Formula, Space group, Case, Method, Remark, Result, lab value
cubic cesium tin bromide, -, -, DFT-PBEsol, -, volume 38.7 Å³ per atom, -
6H-cadmium iodide, P3̄m1, "+3% (0001) biaxial strain, out-of-plane dimension fixed", PBE+D3(BJ), -, mean distance to the nearest neighbour 3.032 Å; shortest distance from Cd to its first shell of neighbours 3.032 Å; longest distance from Cd to its first shell of neighbours 3.032 Å, -
cubic perovskite potassium magnesium fluoride, Pm3̄m, -, DFT-PBE, -, static dielectric constant 7.2, static permittivity = 5.98
rock-salt scandium nitride, Fm3̄m, -, PW91, without LO-TO splitting, highest zone-center phonon frequency 285 cm⁻¹, "ScN (Fm-3m): highest zone-centre phonon = 340.7 cm⁻¹ (film, spectroscopic ellipsometry)"
InGaAs2, R3m, on the lattice of InGaP2, DFT-PBEsol, -, lowest optical phonon at the zone centre (negative if imaginary) 30.54 cm⁻¹, -
AgPtLa₂Ge₂, P6̄m2, -, DFT-PBE, -, density of states within about 0.2 eV of the Fermi level 0.589 states/eV per atom, -
Ba3ZrTi2O9, P4/mmm, -2.4% biaxial strain in the (001) plane, PBEsol0, -, theoretical band gap 4.02 eV, -
SnSi₄CGe₄, R3m, -, PET-MAD-S 1.6 (machine-learned potential), -, elastic constant C44 42.41 GPa, -
ordered MoS₁.₅Se₀.₅, -, 2D sheet, DFT-PBEsol, -, formation energy -0.91 eV per atom, -
NaC, I41/acd, -, DFT-PBEsol, -, elastic constant C33 56.39 GPa; elastic constant C44 12.78 GPa; Poisson's ratio (Hill average) 0.283; longitudinal speed of sound in a polycrystal 5.609 km/s; transverse speed of sound in a polycrystal 3.085 km/s; elastic Debye temperature 393.4 K, -
AlGaIn₂Sb₄, P4̄m2, -, DFT-PBEsol, without LO-TO splitting, highest zone-center phonon frequency 310 cm⁻¹, -
Ti2GaAl, Cmmm, -, DFT-PBEsol, -, volume 15.5 Å³ per atom, -
ZrTi₂CN₂, I4/mmm, -4.5% equibiaxial strain in (110), DFT-PBEsol, -, "density of states within about 0.2 eV of the Fermi level 0.344 states/eV per atom; energy relative to the unstrained cell 102.6 meV/atom; mean in-plane stress, positive in tension -38.66 GPa", -
SnGeO4, Cmmm, +3% uniaxial strain along [001], DFT (LDA), -, "energy relative to the unstrained cell 9.323 meV/atom; uniaxial stress, positive in tension 9.433 GPa", -
β-HgS, F-43m, -, DFT-HSE06, -, theoretical smallest direct gap 0.375 eV, "HgS (F-43m): optical gap = 0.54 eV (film, absorption edge from transmission and reflection)"
ordered Sn₀.₁₂₅Ge₀.₆₂₅Si₀.₂₅, R3m, +1.5% equibiaxial strain in (0001), DFT-PBE, -, lattice constant a 4.154 Å; lattice constant c 40.03 Å; density 4.479 g/cm³; mean distance to the nearest neighbour 2.494 Å; shortest distance from Sn to its first shell of neighbours 2.604 Å; longest distance from Sn to its first shell of neighbours 2.624 Å, -
Sn₃HfO₈, Pm, -, DFT (LDA), -, theoretical smallest direct gap 2.136 eV, -
ordered CdS₀.₅Te₀.₅, Cm, -, HSE06@PBE, -, theoretical smallest direct gap 1.097 eV, -
NbKS₃, R3m, -, DFT-PBE, -, mean electron effective mass 0.44 electron masses, -
B1 indium nitride, -, -, DFT (LDA), -, bulk modulus 194 GPa, bulk modulus = 170 GPa
W₂Si₃C₅, R3m, -, PET-OMAD-S (machine-learned potential), -, lowest optical phonon at the zone centre (negative if imaginary) 62.88 cm⁻¹, -
Ga₂NAs, Pmn2₁, -, PBEsol+D3(BJ), -, theoretical band gap 0.00 eV, -
PtSn4, Ccce, -, DFT-r2SCAN, -, formation energy -0.22 eV per atom, -
GeSi₂C₂, R3m, -, rev-vdW-DF2, -, volume 13.0 Å³ per atom, -
AlSc₃O₆, R3, -, DFT (LDA), doubtful, mean electron effective mass 2.38 electron masses, -
indium metaphosphate, Cc, -1.5% equibiaxial strain in (001), DFT-r2SCAN, -, volume 13.1 Å³ per atom, unstrained InP3O9 (Cc): volume = 13.12 Å³/atom (diffraction)
GeSSe, P3m1, -, r2SCAN+D3(BJ), -, hole mass (harmonic mean over directions) 0.506 m_e, -
titanium orthosilicate, F4̄3m, "[110], [001] shear strain component = +3.6%", DFT-PBE, -, lowest optical phonon at the zone centre (negative if imaginary) -37.00 cm⁻¹, -
KEuHfWO6, F-43m, at 1.5 GPa, DFT-PBEsol, -, volume 12.8 Å³ per atom, -
AlYN₂, P3m1, -, SevenNet-0 (machine-learned potential), -, elastic constant C44 22.79 GPa; Poisson's ratio (Hill average) 0.379; longitudinal speed of sound in a polycrystal 6.262 km/s; transverse speed of sound in a polycrystal 2.760 km/s; elastic Debye temperature 377.8 K, -
In4GaAs2Sb3, Cm, "+1.5% biaxial strain in the (100) plane, other dimensions held", DFT-PBEsol, -, mean distance to the nearest neighbour 2.651 Å; shortest distance from Sb to its first shell of neighbours 2.682 Å; longest distance from Sb to its first shell of neighbours 2.860 Å, -
Mo₃Nb₂Hf₃N₈, Pm, uniaxial strain ε = -1.5% along [100], DFT-r2SCAN, -, theoretical band gap 0.00 eV, -